Simulation summary

- malayaite (SnCaSiO5): revPBE incompressibility 102 GPa
- Eu3In2P4 [Pnnm]: B3LYP cell volume per atom 27.6 Å³ per atom; vs lab value: volume 25.59 Å³/atom (90 K, diffraction)
- Au2HfAl [Fm-3m]: AM05 unit cell dimension a 6.529 angstrom; vs lab value: a = 6.55 Å (Cu2AlMn type, from two-phase alloy of this nominal composition, X-ray powder diffraction)
- W5B21 [P6_3/m, hexagonal]: PBE0 (remark: perhaps far from converged in the k-mesh) G_iso 266 GPa, tensile modulus (isotropic) 619 GPa, isotropic Poisson's ratio 0.161
- body-centered cubic vanadium: vdW-DF-cx C33 284 GPa, C44 17.6 GPa, C66 17.6 GPa; vs lab value: C44 42.6 GPa (bcc, 298 K)
- zinc blende gallium arsenide [F-43m, cubic]: vdW-DF3-opt2 C33 102 GPa, C44 52.9 GPa, C66 52.9 GPa; vs lab value: C44 59.4 GPa (at room temperature, on a single crystal)
- V4KO10 [Cmcm, orthorhombic]: rVV10 cell volume per atom 13.5 Å³ per atom; vs lab value: volume 13.26 Å³/atom (diffraction)
- RhSb3 [Im-3]: B3LYP G_iso 56.4 GPa, tensile modulus (isotropic) 139 GPa, isotropic Poisson's ratio 0.230, C11 172 GPa, C12 42.0 GPa, C13 42.0 GPa
- cubic barium zirconate [Pm-3m, cubic]: r2SCANh incompressibility 168 GPa
- cubic Laves phase Pt2La: LAK ΔE_f -1.09 eV atom⁻¹
- PrPt [Pnma]: PBE+D3 cell volume per atom 24.1 Å³ per atom
- TiS3 [P21/m]: BEEF-vdW calculated minimum vertical gap between the valence and conduction bands 0.34 eV; vs lab value: band gap 1.3 eV